According to GGA-PBEsol, C1 N4 Zr5 (space group C2/m, monoclinic) ((001) in-plane biaxial strain of +3%) has a cell volume per atom of 13 Å³ per atom.
According to GGA-PBEsol, WReO6 (tungsten rhenium oxide) (space group P4/mmm, tetragonal) ((001) in-plane biaxial strain of -1.2%) has a cell volume per atom of 13 Å³ per atom.
When unstrained FeWO4 (P2/c) is measured, the volume is 11.31 Å³/atom (diffraction). At the GGA-PBE level, ferberite (FeWO4) (-1.6% uniaxial deformation along [001]) shows a cell volume per atom of 11 Å³ per atom.
According to MACE-MPA-0 (machine-learned potential), LiAgF2 (lithium silver fluoride) (space group R-3m, rhombohedral) (-3% uniaxial deformation along [1-100]) has a cell volume per atom of 12 Å³ per atom.
According to PET-OMat-S (machine-learned potential), Nb3WO8 (niobium tungsten oxide) (space group Cmmm, orthorhombic) ((010) in-plane biaxial strain of -2%) has a cell volume per atom of 12 Å³ per atom.
According to RPBE, RhCo4Ag (space group P-6) (+3% biaxial strain in the (10-10) plane) has a cell volume per atom of 14 Å³ per atom.
As measured, Ga2O3 (C2/m) has a volume of 10.44 Å³/atom (273 K, diffraction). According to SevenNet-0+D3(BJ) (machine-learned potential), beta-Ga2O3 (space group C2/m, monoclinic) has a cell volume per atom of 11 Å³ per atom.
According to GGA-PBE, CaSrTi2O6 (calcium strontium titanium oxide) (space group Amm2, orthorhombic) has a cell volume per atom of 12 Å³ per atom.
Measurements on MgAg (Pm-3m) find a volume of 18.16 Å³/atom (diffraction). According to GGA-PBEsol, MgAg (space group R-3m) has a cell volume per atom of 18 Å³ per atom.
Measurements on unstrained Ba3B2N4 (P212121) find a volume of 19.25 Å³/atom (diffraction). At the GGA-PBEsol level, Ba3B2N4 (space group P212121) (+2.4% biaxial strain in the (001) plane) shows a cell volume per atom of 19 Å³ per atom.
According to SevenNet-l3i5 (machine-learned potential), GeSi2O6 (space group C2) (+2.4% biaxial strain in the (001) plane) has a cell volume per atom of 14 Å³ per atom.
At the GGA-PBEsol level, the Au-In-Sn compound Au3In2Sn (space group C2/m, monoclinic) shows a cell volume per atom of 21 Å³ per atom.
At the GGA-PBEsol level, AlP (aluminum phosphide) (space group P63/mmc, hexagonal) shows a cell volume per atom of 19 Å³ per atom.
At the GGA-PBE level, TaWN2 (tantalum tungsten nitride) (space group Pmm2, orthorhombic) shows a cell volume per atom of 11 Å³ per atom.
According to PET-OMat-S (machine-learned potential), HfZrNb2Si4 (space group Pmmm) (at 6 GPa) has a cell volume per atom of 16 Å³ per atom.
According to MACE-MPA-0 (machine-learned potential), Pd3Co5Si8 (palladium cobalt silicide) (space group Cm, monoclinic) has a cell volume per atom of 13 Å³ per atom.
According to GFN1-xTB (tight binding), Ge1 Si1 Sn2 (space group R3m, rhombohedral) (under an applied pressure of 1 GPa) has a cell volume per atom of 27 Å³ per atom.
According to PET-MAD-S 1.6 (machine-learned potential), ScGaN2 (scandium gallium nitride) (space group R-3m, rhombohedral) ((0001) in-plane biaxial strain of -1%) has a cell volume per atom of 10 Å³ per atom.
At the PBE+D3(BJ) level, SnReS3Se (space group P3m1) (-1.2% uniaxial strain along [0001]) shows a cell volume per atom of 20 Å³ per atom.
In experiments on CsPbF3 (Pm-3m), the volume is 21.77 Å³/atom (diffraction). At the r²SCAN level, cubic CsPbF3 (space group Pm-3m, cubic) shows a cell volume per atom of 23 Å³ per atom.
In the lab, Au (Fm-3m) shows a volume of 16.88 Å³/atom (293 K, diffraction). According to GGA-PBE, bcc Au has a cell volume per atom of 18 Å³ per atom.
According to GGA-PBEsol, SnPb4Ge5 (tin lead germanide) (space group I-4, tetragonal) has a cell volume per atom of 31 Å³ per atom.
In experiments on GaP (F-43m), the volume is 20.24 Å³/atom (diffraction). At the PET-OMAD-S (machine-learned potential) level, GaP (gallium phosphide) (space group P-6m2, hexagonal) shows a cell volume per atom of 17 Å³ per atom.
According to SevenNet-0 (machine-learned potential), S1 Se3 Sn4 (space group Pm-3m, cubic) ((111) in-plane biaxial strain of +3.6%) has a cell volume per atom of 28 Å³ per atom.